Calculated properties

At the HSE06 level, rhombohedral Sc₂GeC (#160) shows an electronic DOS in a window of about ±0.2 eV centered on the Fermi energy of 0.188 states/eV per atom, an average electron speed at the Fermi level of 8.455 10⁵ m/s, a Voigt–Reuss–Hill shear modulus of 69.96 GPa, a Young's modulus (Voigt–Reuss–Hill average) of 172.4 GPa, an elastic stiffness constant C11 of 220.5 GPa and an elastic stiffness constant C12 of 66.46 GPa. At the r2SCAN level, monoclinic AgBiO₂ (#12) shows a calculated minimum direct band gap of 2.549 eV. At the PBEsol level, trigonal In₂AlP₂As (#164) (remark: without LO-TO splitting) shows an ω_max(Γ) of 271 1/cm. At the DD-PBE0 level, dehydroxylated pyrophyllite (Al2Si4O11) (P-1) (+2.25% biaxial strain in the (001) plane, other dimensions held) shows a calculated minimum direct band gap of 8.517 eV. As measured, ZnTe0.5Se0.5 (alloy, F-43m) has a band gap of 2.12 eV. At the B1WC level, tetragonal ordered ZnTe₀.₅Se₀.₅ (#115) shows a calculated band gap of 1.81 eV. According to vdW-DF2, cubic ordered Mg₀.₅Cd₀.₅Al₂O₄ (#216) has a Debye temperature from elastic wave velocities of 638.1 K. At the GFN1-xTB (tight binding) level, tetragonal LiAg₃I₄ (#121) shows a Debye temperature from elastic wave velocities of 141.0 K. According to MACE-MPA-0 (machine-learned potential), stannite-type Ag₂ZnGeS₄ has a wavenumber of the lowest-lying optical phonon at the Brillouin zone centre (negative if imaginary) of 45.86 1/cm. At the HISS level, trigonal Cd₆Se₃Te₂S (#157) shows a longitudinal wave speed cL in a polycrystal of 3.654 km s⁻¹, a polycrystalline shear wave velocity of 1.755 km s⁻¹ and a Debye temperature from elastic wave velocities of 189.4 K. At the HSE06 level, Pb2Zn3Se4Te (R3m) shows a calculated minimum direct band gap of 1.247 eV. At the PBEsol+DMFT level, hexagonal TiPtAl (#194) (-1.2% uniaxial deformation along [112̄0]) shows a largest paramagnetic-state d-shell local moment at long times of 0.243 μ_B, a maximum short-time (τ = 0) d-shell moment of 1.619 μ_B and a quasiparticle mass renormalisation of 1.209. According to r2SCAN, LiTlTiF6 (P312) has a lattice constant a of 5.214 Å, a unit cell dimension c of 6.027 Å, a density of 4.367 g cm⁻³ and a mean nearest-neighbor separation of 1.993 Å. According to RPA@r2SCAN, tetragonal B₂NP (#115) has an enthalpy of formation of -0.43 eV/atom. According to PET-OMat-S (machine-learned potential), IrSi2 (I4/mcm) has a compression modulus of 198 GPa. At the PBEsol level, rhombohedral AgInSe₂ (#166) (biaxially strained by +1.5% in the (112̄0) plane) shows an electronic DOS in a window of about ±0.2 eV centered on the Fermi energy of 0.371 states/eV per atom, an average electron speed at the Fermi level of 4.539 10⁵ m/s, a strain energy of 2.920 meV per atom and a mean biaxial stress (tension positive) of 1.448 GPa. According to PET-OMAD-S (machine-learned potential), hexagonal Sc₃IrIn₂Al₃ (#189) has a volume per atom of 19.1 Å³ per atom. According to r2SCAN, tetragonal AgCd₂GaSe₄ (#82) has an enthalpy of formation of -0.64 eV/atom. According to LDA, orthorhombic ordered Cs₀.₅Rb₀.₅Te (#26) has a volume per atom of 38.6 Å³ per atom. At the TASK level, rhombohedral Cd₄SnSe₂Te₃ (#160) shows a calculated band gap of 0.00 eV. According to SevenNet-0 (machine-learned potential), trigonal Ti₆N₂O (#162) has a compression modulus of 144 GPa. When Cs2AgBiBr6 (Fm-3m) is measured, the smallest direct gap is 2.5 eV (film, optical absorption). At the PBEsol level, cubic Cs₂AgBiBr₆ (#225) (+1.5% biaxial strain in (001), no Poisson relaxation) shows a calculated minimum direct band gap of 2.205 eV. According to r2SCAN, tetragonal Sr₂Ag₂SeTeF₂ (#99) has a harmonic average of the effective mass of holes over crystal directions of 0.555 m_e. At the PET-OMat-S (machine-learned potential) level, MgLaZn2Ga (I-4m2) shows a Voigt–Reuss–Hill shear modulus of 25.84 GPa, a Young's modulus (Voigt–Reuss–Hill average) of 67.50 GPa, an elastic stiffness constant C11 of 77.77 GPa, an elastic stiffness constant C12 of 45.67 GPa, an elastic stiffness constant C13 of 49.64 GPa and an elastic stiffness constant C33 of 76.01 GPa. At the PBEsol level, hexagonal CuAu (#191) (remark: without LO-TO splitting) shows an ω_max(Γ) of 252 1/cm.